We ran CAM-B3LYP on Li2MgThTe4 (P2/m) and found that its calculated band gap is 4.31 eV.
We ran LDA (VWN) on orthorhombic PdInSb (Fmmm) and found that its calculated band gap is 0.00 eV.
We ran HISS on cubic Cr7Ge (Pm-3) (+1% (001) biaxial strain) and found that its calculated band gap is 0.00 eV.
When rhombohedral LaGaO3 (R-3c) is calculated with AM05, the calculated band gap is 3.48 eV. In experiments on LaGaO3 (Pnma), the band gap is 4.4 eV.
When rhombohedral GaAlPAs (R3m) is calculated with HSE06, the calculated band gap is 2.12 eV.
When rhombohedral Ta5Si (R-3m) is calculated with PBEsol, the calculated band gap is 0.00 eV.
When trigonal lithium gallium selenide (P3m1) is calculated with HSE06, the calculated band gap is 0.88 eV. Experiment gives LiGaSe2 (Pna21) a band gap of 3.65 eV (single crystal, 298 K).
We ran r2SCAN on rhombohedral ZrGe3Si2N8 (R-3m) and found that its calculated band gap is 1.72 eV.
When rhombohedral Cs2Pb2O3 (R-3m) is calculated with r2SCAN0, the calculated band gap is 2.88 eV.
When tetragonal Ti2Hg (I4/mmm) is calculated with r2SCAN+SOC, the calculated band gap is 0.00 eV.
When Ru7Rh (P-6m2) is calculated with HSEsol+SOC, the calculated band gap is 0.00 eV.
We ran r2SCAN on monoclinic Ag2Pb2S3 (C2/m) and found that its calculated band gap is 0.70 eV.
We ran r2SCAN on chalcopyrite AgAlSe2 (I-42d) (+2% uniaxial strain along [100]) and found that its calculated band gap is 1.78 eV. Experiment gives unstrained AgAlSe2 (chalcopyrite, I-42d) a band gap of 2.55 eV.
When trigonal Rh2In3 (P-3m1) is calculated with HISS, the calculated band gap is 0.00 eV.
When tetragonal AlBN2 (P-4m2) is calculated with mBJ, the calculated band gap is 4.53 eV.
When trigonal lanthanum lutetium oxide (P3m1) (pressure: 6 GPa) is calculated with HSE06@PBE, the calculated band gap is 6.08 eV. In the lab, LaLuO3 (Pnma) shows an optical gap of 5.6 eV (at an unstated temperature, on a single crystal).